First-principles data

Within WC, NiAs-type BaO (P6_3/mmc) (ε_[1-100] = -2.4%, uniaxial) (remark: without LO-TO splitting) is found to have an ω_max(Γ) of 433 1/cm. When unstrained BaO (Fm-3m) is measured, the highest zone-centre phonon is 146 cm⁻¹ (infrared TO mode).
the Mg-Sr-Pd-Ag compound MgSrPdAg (R3m) was studied in SevenNet-0 (machine-learned potential) (remark: without LO-TO splitting), where its ω_max(Γ) equals 246 1/cm.
Within PET-MAD-S 1.6 (machine-learned potential), Al4GaPAs4 (R3m) (remark: without LO-TO splitting) is found to have an ω_max(Γ) of 412 1/cm.
MgPb3SnSe5 (R3m) (on the lattice of MgPb3SnS5) was studied in PET-OMAD-S (machine-learned potential) (remark: without LO-TO splitting), where its ω_max(Γ) equals 264 1/cm.
barium ruthenium nickel germanide (BaRuNiGe2) (I-4m2) was studied in HSE06 (remark: without LO-TO splitting), where its ω_max(Γ) equals 290 1/cm.
Within SevenNet-0 (machine-learned potential), 2H-Au (ε_[11-20] = +1%, uniaxial) (remark: without LO-TO splitting) is found to have an ω_max(Γ) of 111 1/cm.
Within HSE06, L12 AlCu3 (Pm-3m) (P = 3 GPa) (remark: without LO-TO splitting) is found to have an ω_max(Γ) of 295 1/cm.
MgIn2S4 (P-42m) was studied in HSE06 (remark: without LO-TO splitting), where its ω_max(Γ) equals 341 1/cm.
In3TePS (P3m1) was studied in PBEsol (remark: without LO-TO splitting), where its ω_max(Γ) equals 195 1/cm.
gamma′-Ni3Al (Pm-3m) (+1.6% biaxial strain in the (001) plane, other dimensions held) was studied in HSE06 (remark: without LO-TO splitting), where its ω_max(Γ) equals 315 1/cm.
Within WC, the Sr-Ag-Bi compound SrAgBi (P6_3mc) (remark: without LO-TO splitting) is found to have an ω_max(Γ) of 148 1/cm.
SiGeO4 (I4_1md) was studied in r2SCAN (remark: without LO-TO splitting), where its ω_max(Γ) equals 914 1/cm.
Within r2SCAN+D3(BJ)-ATM, Li2TiCl6 (R-3) (remark: without LO-TO splitting) is found to have an ω_max(Γ) of 385 1/cm.
sodium strontium tin sulfide (Na2SrSnS4) (I-42m) was studied in SevenNet-0+D3(BJ) (machine-learned potential) (remark: without LO-TO splitting), where its ω_max(Γ) equals 324 1/cm.
Within LDA, MgAl2Se4 (I-42m) (remark: without LO-TO splitting) is found to have an ω_max(Γ) of 417 1/cm.
Within r2SCAN, the Hf-V-Pt compound Hf2V3Pt (R-3m) (ε_[0001] = +1.5%, uniaxial) (remark: without LO-TO splitting) is found to have an ω_max(Γ) of 321 1/cm.
yttrium iron antimonide (Y3FeSb) (Pm-3m) was studied in r2SCAN (remark: without LO-TO splitting), where its ω_max(Γ) equals 166 1/cm.
the Ni-Al compound NiAl3 (C2/m) (ε_[100] = -1%, uniaxial) was studied in MEAM (force field) (remark: doubtful: it relaxed to a cell whose proportions differ from the given one's by over 8%; without LO-TO splitting), where its ω_max(Γ) equals 387 1/cm.
CaO3 (Aea2) (+1.5% biaxial strain in the (001) plane) was studied in r2SCAN (remark: without LO-TO splitting), where its ω_max(Γ) equals 931 1/cm.
Within PBEsol, gallium aluminum antimonide (Ga2AlSb3) (P31m) (remark: without LO-TO splitting) is found to have an ω_max(Γ) of 310 1/cm.
calcium lanthanum sulfide (CaLaS2) (P4/mmm) was studied in PBEsol (remark: without LO-TO splitting), where its ω_max(Γ) equals 277 1/cm.
Within r2SCAN, the Ir-Cu-Ni compound Ir2CuNi (I-4m2) (remark: without LO-TO splitting) is found to have an ω_max(Γ) of 241 1/cm.
Within r2SCAN, ZrTi2Pt3Si3 (P3m1) (+1% biaxial strain in the (0001) plane) (remark: without LO-TO splitting) is found to have an ω_max(Γ) of 336 1/cm.
Mo3RuCN3 (Pm) was studied in SevenNet-0 (machine-learned potential) (remark: without LO-TO splitting), where its ω_max(Γ) equals 536 1/cm.